DFT results

Formula & Space group & System & Functional & Result & expt. \\
\hline
Ag3Pd3Mn2 & I4mm & -0.75% uniaxial strain along [001] & DFT-PBE & lattice constant a 4.009 Å; lattice constant c 15.98 Å; density 9.733 g/cm³; mean distance to the nearest neighbour 2.768 Å; shortest distance from Mn to its first shell of neighbours 2.715 Å; longest distance from Mn to its first shell of neighbours 2.969 Å & - \\
scandium niobate & P-4m2 & at 4 GPa & DFT-PBE & lattice constant a 3.497 Å; lattice constant c 5.198 Å; density 5.273 g/cm³; mean distance to the nearest neighbour 2.011 Å; shortest distance from O to its first shell of neighbours 1.973 Å; longest distance from O to its first shell of neighbours 2.049 Å & - \\
Sn2ZnMgO6 & R3 & +2% biaxial strain in the (0001) plane & DFT-PBEsol & lattice constant a 5.397 Å; lattice constant c 13.87 Å; density 6.024 g/cm³; mean distance to the nearest neighbour 2.055 Å; shortest distance from Zn to its first shell of neighbours 2.050 Å; longest distance from Zn to its first shell of neighbours 2.050 Å & - \\
NbZrHf2O8 & Amm2 & - & DFT-PBEsol & lattice constant a 3.559 Å; lattice constant b 7.118 Å; lattice constant c 10.22 Å; density 8.587 g/cm³; mean distance to the nearest neighbour 2.052 Å; shortest distance from Hf to its first shell of neighbours 2.051 Å & - \\
GeSb2Se4 & I-4m2 & at 2 GPa & DFT-PBEsol & lattice constant a 5.594 Å; lattice constant c 11.00 Å; density 6.097 g/cm³; mean distance to the nearest neighbour 2.757 Å; shortest distance from Sb to its first shell of neighbours 2.797 Å; longest distance from Sb to its first shell of neighbours 2.849 Å & - \\
Al5NP4 & Imm2 & +1.6% uniaxial strain along [010] & DFT-PBE & lattice constant a 3.731 Å; lattice constant b 19.16 Å; lattice constant c 5.167 Å; density 2.452 g/cm³; mean distance to the nearest neighbour 2.200 Å; shortest distance from N to its first shell of neighbours 1.938 Å & - \\
MnFePtNi & P4mm & -0.8% biaxial strain in the (110) plane & DFT-PBEsol & lattice constant a 2.686 Å; lattice constant c 6.929 Å; density 12.11 g/cm³; mean distance to the nearest neighbour 2.506 Å; shortest distance from Ni to its first shell of neighbours 2.455 Å; longest distance from Ni to its first shell of neighbours 2.686 Å & - \\
Cr9Na2O19 & C2/m & - & PBE+U & lattice constant a 12.19 Å; lattice constant b 3.824 Å; lattice constant c 15.04 Å; β of the conventional cell 104.4 ° & - \\
CdPb2SeTe2 & I4mm & +1% biaxial strain in the (001) plane & DFT-r2SCAN & lattice constant a 4.500 Å; lattice constant c 18.62 Å; density 7.584 g/cm³; mean distance to the nearest neighbour 2.997 Å; shortest distance from Cd to its first shell of neighbours 2.802 Å; longest distance from Cd to its first shell of neighbours 3.185 Å & - \\
ZnPtGd4 & F-43m & - & PBE+U & lattice constant a 13.73 Å & - \\
TlCr2 & I4/mmm & +1.5% uniaxial strain along [001] & DFT-PBEsol & lattice constant a 3.016 Å; lattice constant c 9.683 Å; density 11.63 g/cm³; mean distance to the nearest neighbour 2.535 Å; shortest distance from Tl to its first shell of neighbours 2.855 Å; longest distance from Tl to its first shell of neighbours 3.016 Å & - \\
Fe2LaP2 & I4/mmm & - & DFT-PBE & lattice constant a 3.817 Å; lattice constant c 10.92 Å; density 6.526 g/cm³; mean distance to the nearest neighbour 2.392 Å; shortest distance from La to its first shell of neighbours 3.154 Å; longest distance from La to its first shell of neighbours 3.330 Å & a = 3.838, c = 11.006 Å (295 K) \\
V2BiTaO10 & Pm & at 6 GPa & DFT-PBE & lattice constant a 3.905 Å; lattice constant b 3.783 Å; lattice constant c 12.70 Å; density 5.771 g/cm³; mean distance to the nearest neighbour 1.825 Å; shortest distance from Bi to its first shell of neighbours 2.026 Å & - \\
CuPt-ordered InGaSb2 & R3m & +2% biaxial strain in the (0001) plane & DFT-PBEsol & lattice constant a 4.557 Å; lattice constant c 21.68 Å; density 5.468 g/cm³; mean distance to the nearest neighbour 2.714 Å; shortest distance from Sb to its first shell of neighbours 2.652 Å; longest distance from Sb to its first shell of neighbours 2.823 Å & - \\
Co2PdFe & P21/m & -1.5% biaxial strain in the (001) plane & DFT-PBEsol & lattice constant a 5.081 Å; lattice constant b 2.555 Å; lattice constant c 7.641 Å; density 9.931 g/cm³; mean distance to the nearest neighbour 2.465 Å; shortest distance from Fe to its first shell of neighbours 2.459 Å & - \\
InLiO & P4/mmm & - & DFT-PBEsol & lattice constant a 2.981 Å; lattice constant c 4.459 Å; density 5.772 g/cm³; mean distance to the nearest neighbour 2.148 Å & - \\
Sn4S7Se & P3m1 & +1.5% uniaxial strain along [0001] & PBE+D3(BJ) & lattice constant a 3.684 Å; lattice constant c 23.72 Å; density 4.636 g/cm³; mean distance to the nearest neighbour 2.597 Å; shortest distance from Se to its first shell of neighbours 2.687 Å; longest distance from Se to its first shell of neighbours 2.687 Å & - \\
GaInSc2O6 & R3 & -1.5% biaxial strain in the (0001) plane & DFT-PBEsol & lattice constant a 5.221 Å; lattice constant c 14.21 Å; density 5.503 g/cm³; mean distance to the nearest neighbour 2.003 Å; shortest distance from In to its first shell of neighbours 2.099 Å; longest distance from In to its first shell of neighbours 2.249 Å & - \\
CrCuLiF6 & P4_2nm & - & PBE+U & lattice constant a 4.662 Å; lattice constant c 9.366 Å & - \\
Ga3AlN3P & Cm & - & DFT-PBEsol & lattice constant a 12.32 Å; lattice constant b 3.331 Å; lattice constant c 5.747 Å; density 4.881 g/cm³; mean distance to the nearest neighbour 1.995 Å; β of the conventional cell 116.9 ° & - \\
Zr3HfC3N & R3m & +1.6% biaxial strain in the (0001) plane & DFT-r2SCAN & lattice constant a 3.354 Å; lattice constant c 32.02 Å; density 8.022 g/cm³; mean distance to the nearest neighbour 2.325 Å; shortest distance from N to its first shell of neighbours 2.371 Å; longest distance from N to its first shell of neighbours 2.375 Å & - \\
Zr5C2N3 & R-3m & - & DFT-PBE & lattice constant a 3.287 Å; lattice constant c 40.18 Å; density 6.920 g/cm³; mean distance to the nearest neighbour 2.309 Å; shortest distance from N to its first shell of neighbours 2.293 Å; longest distance from N to its first shell of neighbours 2.353 Å & - \\
Fe3Ru3La2Si4 & P2/m & -0.5% uniaxial strain along [010] & DFT-PBEsol & lattice constant a 5.293 Å; lattice constant b 7.175 Å; lattice constant c 5.443 Å; density 7.776 g/cm³; mean distance to the nearest neighbour 2.477 Å; shortest distance from La to its first shell of neighbours 3.132 Å & - \\
In2GaSb3 & Imm2 & - & DFT-PBEsol & lattice constant a 4.521 Å; lattice constant b 13.54 Å; lattice constant c 6.374 Å; density 5.657 g/cm³; mean distance to the nearest neighbour 2.708 Å; shortest distance from Ga to its first shell of neighbours 2.648 Å & - \\
AlB2N3 & P6_3/mmc & - & rev-vdW-DF2 & lattice constant a 2.768 Å; lattice constant c 20.41 Å; density 2.222 g/cm³; mean distance to the nearest neighbour 1.598 Å & - \\
AlGaCu2O4 & P-3m1 & +1% biaxial strain in the (0001) plane & DFT-PBEsol & lattice constant a 2.941 Å; lattice constant c 11.32 Å; density 5.635 g/cm³; mean distance to the nearest neighbour 1.877 Å; shortest distance from Al to its first shell of neighbours 1.941 Å; longest distance from Al to its first shell of neighbours 1.941 Å & - \\
ThCN & C2/m & +1% biaxial strain in the (100) plane & DFT-r2SCAN & lattice constant a 6.927 Å; lattice constant b 4.011 Å; lattice constant c 7.439 Å; density 8.301 g/cm³; mean distance to the nearest neighbour 1.992 Å; shortest distance from C to its first shell of neighbours 1.253 Å & - \\
SnGe & I-4m2 & -1% uniaxial strain along [110] & DFT-PBEsol & lattice constant a 5.448 Å; lattice constant c 3.025 Å; density 7.079 g/cm³; mean distance to the nearest neighbour 2.827 Å; shortest distance from Ge to its first shell of neighbours 2.827 Å; longest distance from Ge to its first shell of neighbours 3.025 Å & - \\
GeSi9 & Cm & -2% uniaxial strain along [010] & DFT-PBEsol & lattice constant a 12.82 Å; lattice constant b 3.786 Å; lattice constant c 9.475 Å; density 2.693 g/cm³; mean distance to the nearest neighbour 2.345 Å; shortest distance from Ge to its first shell of neighbours 2.371 Å & - \\
K6MnSe4 & P63mc & spins alternating (0001) planes & DFT-PBEsol & lattice constant a 10.14 Å; lattice constant c 7.870 Å; density 2.867 g/cm³; mean distance to the nearest neighbour 2.930 Å & K6MnSe4 (P63mc): a = 10.263, c = 7.885 Å (diffraction) \\
Zn5MgO6 & R3 & +1% biaxial strain in the (0001) plane & DFT-PBEsol & lattice constant a 5.672 Å; lattice constant c 15.46 Å; density 5.171 g/cm³; mean distance to the nearest neighbour 1.979 Å; shortest distance from O to its first shell of neighbours 1.975 Å; longest distance from O to its first shell of neighbours 2.000 Å & - \\
AlAuEu & Pnma & - & PBE+U & lattice constant a 7.606 Å; lattice constant b 4.692 Å; lattice constant c 7.856 Å & - \\